formula & symmetry & case & theory & remark & result & expt. \\
\hline
orthorhombic La$_{2}$FeGe$_{4}$ & Amm2 & - & PBEsol & - & mean atomic volume 21.2 Å^3/atom & - \\
Mg2Cd2ZnSe5 & R3m & - & r²SCAN & - & formation energy from the elements -0.93 eV atom⁻¹ & - \\
rhombohedral InGa$_{4}$Al$_{2}$Sb$_{7}$ & R3m & - & HSE06 & - & calculated E$_{g}$ 0.62 eV & - \\
monoclinic CuPtI$_{6}$ & C2/m & - & r2SCAN+D3(BJ) & - & average of the 6 shortest interatomic distances from the Pt site 2.684 angstrom & - \\
tetragonal silver aluminum selenide (AgAlSe$_{2}$) & P$\bar{4}$m2 & -3% biaxial strain in the (001) plane & PBEsol & - & 50th-percentile optical transition energy 4.911 eV; energy difference ΔE with respect to the unstrained lattice 8.752 meV atom⁻¹; half-trace of the in-plane stress tensor (compression negative) -1.928 GPa & - \\
tetragonal Nb$_{3}$WFe$_{2}$ & P4/mmm & - & TM & - & net spin moment 0.28 μB per atom & - \\
MoRhCoCu & F-43m & - & MACE-MPA-0 (machine-learned potential) & not the ground state & mean atomic volume 13.2 Å^3/atom & - \\
tetragonal Nb$_{8}$Fe & I4/mmm & - & r²SCAN & - & calculated density 8.631 g cm⁻³; avg. NN distance r$_{NN}$ 2.756 angstrom; lattice parameter along the a axis 9.712 angstrom; cell length c 3.260 angstrom; average of the 8 shortest interatomic distances from the Fe site 2.730 angstrom & - \\
monoclinic Ag$_{2}$CaSiSSe$_{3}$ & Cm & - & MACE-MPA-0 (machine-learned potential) & - & formation energy from the elements -0.71 eV atom⁻¹ & - \\
orthorhombic SrCr$_{2}$NiF$_{8}$ & Cmmm & - & PBEsol & - & net spin moment 0.71 μB per atom & - \\
hexagonal Mg$_{6}$MnAs$_{2}$ & P$\bar{6}$2m & -1.5% uniaxial strain along [0001] & LDA & - & N(E) within ~0.2 eV of E$_{F}$ 0.664 states/eV per atom; spin polarization ratio near the Fermi energy -50.41 %; largest local spin magnetic moment μ$_{spin}$ 3.221 μB & - \\
Sr2GePtO6 & Fm-3m & - & r²SCAN & - & calculated E$_{g}$ 0.00 eV & - \\
trigonal ordered Ba$_{0.5}$Sr$_{0.5}$Co$_{2}$O$_{4}$ & P$\bar{3}$ & -3% uniaxial strain along [0001] & PBEsol & - & mean atomic volume 13.7 Å^3/atom & - \\
monoclinic C$_{6}$H$_{4}$Br$_{2}$O$_{2}$Se & Pc & - & HSE06+D3 & - & lattice parameter along the a axis 4.122 angstrom; b lattice parameter 11.36 angstrom; cell length c 9.943 angstrom; calculated density 2.633 g cm⁻³; avg. NN distance r$_{NN}$ 1.349 angstrom; conventional-cell β 109.9 ° & a = 4.015, b = 11.236 Å (120 K, X-ray diffraction, on the paper's own axes) \\
triclinic C$_{5}$H$_{10}$N$_{2}$NiO$_{8}$ & P$\bar{1}$ & at 4 GPa & r2SCAN+rVV10 & doubtful: the cell may not be fully relaxed; without LO-TO splitting & highest phonon wavenumber at q = 0 (without LO–TO splitting) 3581 cm-1 & - \\
K2SeCl4I2 & I4/mmm & - & PET-OMat-S (machine-learned potential) & - & lowest ω$_{opt}$(Γ) (< 0 if imaginary) -45.56 cm-1 & - \\
rhombohedral Fe$_{2}$ZnSn$_{4}$ & R$\bar{3}$m & - & r²SCAN & not the ground state & calculated density 7.451 g cm⁻³; avg. NN distance r$_{NN}$ 2.640 angstrom; lattice parameter along the a axis 4.360 angstrom; cell length c 26.47 angstrom; average of the 8 shortest interatomic distances from the Fe site 2.703 angstrom & - \\
Cr2Ir3Pt3 & Fmmm & on the lattice of Cr2Co3Ir3 & r²SCAN & - & net spin moment 0.54 μB per atom & - \\
rhombohedral CoNi$_{2}$Si$_{4}$ & R$\bar{3}$m & on the lattice of CoNi2Ge4 & PBEsol & - & N(E) within ~0.2 eV of E$_{F}$ 0.441 states/eV per atom & - \\
orthorhombic SnH$_{3}$Cl & Cmc2$_{1}$ & - & HSE12 & - & calculated smallest valence-to-conduction band gap at the same k-point 6.289 eV; hole eff. mass (directional harmonic avg.) 1.640 mₑ & - \\
orthorhombic samarium disulfide (SmS$_{2}$) & Pbcm & - & r2SCAN+D3(BJ) & - & net spin moment 1.58 μB per atom & - \\
orthorhombic CuZnGa$_{2}$ & Cmcm & -2% biaxial strain in the (010) plane & MS0 & - & calculated E$_{g}$ 0.00 eV & - \\
rhombohedral In$_{7}$PAs$_{6}$ & R3m & - & r²SCAN & - & mean atomic volume 28.1 Å^3/atom & - \\
trigonal SrMgZnF$_{6}$ & P312 & -0.5% biaxial strain in the (0001) plane & HSE06 & - & lattice parameter along the a axis 5.279 angstrom; cell length c 5.243 angstrom; calculated density 3.822 g cm⁻³; avg. NN distance r$_{NN}$ 2.044 angstrom; min. Mg–1NN distance 1.986 angstrom; longest Mg bond length in the first coordination shell 1.986 angstrom & - \\